[r2SCAN meta-GGA] PbBi2TiO6 (lead bismuth titanium oxide) (#25): calculated smallest direct gap = 2.089 eV
[HSE06@PBE] InAlO3 (indium aluminum oxide) (#160): calculated smallest direct gap = 4.120 eV
[HSE06@PBE] β-NaFeO2-type zinc germanium nitride: calculated smallest direct gap = 3.263 eV [experimental value: band gap 3.2 eV]
[GW (G₀W₀@PBE)] 3R-MoS2 (R3m), +1.5% biaxial strain in the (0001) plane, other dimensions held: calculated smallest direct gap = 2.118 eV
[HSEsol] RbCuTiN2 (rubidium copper titanium nitride) (#115), uniaxial strain ε = +1.5% along [001]: calculated smallest direct gap = 2.292 eV
[HSE06 hybrid DFT] LiAuRe2O8 (lithium gold rhenium oxide) (#82): calculated smallest direct gap = 2.425 eV
[r2SCAN meta-GGA] Si2O3H2 (#148), uniaxial strain ε = -1.2% along [0001]: calculated smallest direct gap = 6.999 eV
[HSE06@PBE] MoSeTe (P-3m1), +3% biaxial strain in the (0001) plane: calculated smallest direct gap = 1.541 eV
[HSE06@PBE] Sn2SbNbO6 (#25): calculated smallest direct gap = 2.141 eV
[HSEsol] zirconium orthosilicate (ZrSiO4) (#216): calculated smallest direct gap = 6.508 eV
[GW (G₀W₀@PBE)] GaAlAs2 (P3m1): calculated smallest direct gap = 1.488 eV
[HSE06@PBE] Ge3Si3N8 (#6), [100] axis strained by +3%, remaining dimensions unchanged: calculated smallest direct gap = 4.230 eV
[WC] lithium metathioborate (LiBS2) (#156): calculated smallest direct gap = 1.287 eV
[BLYP] Ba2Bi2O5 (barium bismuth oxide) (#14), -1.2% isotropic strain within the (001) plane: calculated smallest direct gap = 2.132 eV
[GLLB-SC] Zr3TiO8 (C222), -1.5% biaxial strain in the (100) plane: calculated smallest direct gap = 5.442 eV
[GW (G₀W₀@PBE)] Sc2InN3 (scandium indium nitride) (#139), uniaxial strain ε = -0.75% along [001]: calculated smallest direct gap = 1.495 eV
[HSE06@PBE] SnCO4 (#9), -2% isotropic strain within the (001) plane: calculated smallest direct gap = 4.375 eV
[GW (G₀W₀@LDA)] WZ indium(III) phosphide, uniaxial strain ε = +1.5% along [0001]: calculated smallest direct gap = 0.918 eV [experimental value: InP (P63mc): band gap 1.42 eV (nanostructure, 300 K, photoluminescence)]
[HSE06 hybrid DFT] InGaS2 (P-6m2), on the lattice of InGaSe2: calculated smallest direct gap = 1.385 eV
[PBEsol+SOC] rock-salt yttrium mononitride (remark: doubtful: the gap is so narrow that the bands may be crossed or inverted): calculated smallest direct gap = 0.479 eV [experimental value: smallest direct gap 1.45 eV (powder, optical absorption edge)]
[GW (G₀W₀@LDA)] NaLi2Sb (sodium lithium antimonide) (#225): calculated smallest direct gap = 2.464 eV
[GW (G₀W₀@PBE)] Rb3HI2 (#123): calculated smallest direct gap = 5.440 eV
[GLLB-SC] marcasite-type osmium diantimonide, [100] axis strained by +2%, remaining dimensions unchanged: calculated smallest direct gap = 0.830 eV
[HSE06@PBE] In4AlP5 (indium aluminum phosphide) (#44), under an applied pressure of 4 GPa: calculated smallest direct gap = 1.889 eV [experimental value: Al0.2In0.8P (P63mc): band gap 1.8 eV (nanostructure, 300 K, broad cathodoluminescence peak assigned to the shell)]